SnSiC₂ (R3m) was studied in r²SCAN+rVV10, where its DOS near EF (about ±0.2 eV) equals 0.209 states/eV per atom.
ZnTe (P6422) (-3% biaxial strain in the (10-10) plane) was studied in GW (G0W0 from HSE06), where its theoretical lowest direct band-gap energy E_dir equals 1.461 eV. In the lab, unstrained ZnTe (zincblende, F-43m) shows a band gap of 2.28 eV (300 K).
Within DFT-HSE06, LaAgTiO₄ (P4/nmm) (at p = 3 GPa) is found to have a cell volume per atom of 13.1 Å3/atom. Experimentally, LaAgTiO4 (P4/nmm) at ambient pressure has a volume of 13.31 Å³/atom (diffraction).
Pt₆In₈Si (R3̄) was studied in DFT-PBEsol, where its cell volume per atom equals 19.2 Å3/atom.
Within DFT-HSE06, K₂LiScBr₆ (P4/mcc) (remark: doubtful: it includes the strain energy of another functional's geometry) is found to have a ΔE vs. I4/m order of 38.54 meV/atom.
Within rVV10, In₃Se₄ (R3̄m) (-1.2% strain applied along the [11̄00] axis) is found to have a cell volume per atom of 26.3 Å3/atom.
Ba₄CaTe₅ (R3̄m) (biaxial ε∥ = +3%, (0001) plane) was studied in r²SCANh, where its theoretical lowest direct band-gap energy E_dir equals 2.862 eV.
Within AM05, CoNiW₂P₄ (P3̄m1) (at p = 1.5 GPa) is found to have a DOS near EF (about ±0.2 eV) of 0.325 states/eV per atom.